Calculated properties

We ran r2SCAN meta-GGA on D022 MoAl3 (+1.6% uniaxial strain along [110], other dimensions held) and found that its calculated band gap is 0.0 eV. In experiments on unstrained MoAl3 (phase not stated), the band gap is 0 eV (metallic, no gap).
We ran GGA-PBEsol on Ba6TiSiO10 (I-42m) (remark: doubtful) and found that its hole mass (harmonic mean over directions) is 1.162 m_e.
We ran GGA-PBE on the Ag-Al compound AgAl (Cmmm) and found that its density of states within about 0.2 eV of the Fermi level is 0.283 states/eV per atom and its mean Fermi velocity is 10.71 10⁵ m/s.
When rock salt CrN (Fm-3m) is calculated with GGA-PBE (remark: not the ground state), the density of states within about 0.2 eV of the Fermi level is 1.143 states/eV per atom, the mean Fermi velocity is 2.146 10⁵ m/s, the spin polarisation near the Fermi level is 72.23 % and the largest spin moment on one atom is 2.447 μB. Experimentally, it has an ordered moment of 2.4 μB (for Cr, in the orthorhombic phase below the Néel point, by neutron diffraction).